First-principles data

tetragonal KNa2SbO4 (space group I-42m, no. 121) by DFT-LDA -> energy of formation -1.8 eV/atom
BaSrTe2 (space group P4/mmm), -1% uniaxial strain along [001] by PET-OMat-S (machine-learned potential) -> volume 41 Å³/atom
rock salt cupric oxide by r2SCAN+D3(BJ) -> volume 9 Å³/atom; vs experiment: CuO (C2/c): volume 10.13 Å³/atom (diffraction)
tetragonal ordered AlP0.25As0.5Sb0.25 (space group P-42m, no. 111), uniaxial strain ε = +1.2% along [110] by GGA-PBEsol -> lowest optical phonon at the zone centre (negative if imaginary) 80.37 cm⁻¹, mean lattice thermal conductivity at 300 K 33.02 W/(m K), lattice thermal conductivity across the c axis at 300 K 32.70 W/(m K), lattice thermal conductivity along the c axis at 300 K 33.68 W/(m K), mean lattice thermal conductivity at 300 K with a single isotope of each element 33.58 W/(m K)
hexagonal tungsten carbide (space group P-6m2, no. 187), uniaxial strain ε = +2.4% along [0001] by DFT-LDA -> lowest optical phonon at the zone centre (negative if imaginary) 549.5 cm⁻¹
tetragonal ZrRh2Ga (space group I4/mmm, no. 139) by GGA-PBEsol -> Poisson's ratio (Hill average) 0.343, longitudinal speed of sound in a polycrystal 5.439 km/s, transverse speed of sound in a polycrystal 2.658 km/s, elastic Debye temperature 358.5 K
Ba3As6N8O6 (space group P-3) by HSE06+BSE -> refractive index at 589 nm with excitons 2.098
cubic VMnGa2 (space group F-43m, no. 216), fixed VMnAl2 cell by r²SCAN (remark: doubtful: a control may not isolate what it is meant to, or may not be quite as described; without LO-TO splitting) -> top optical phonon 266 cm-1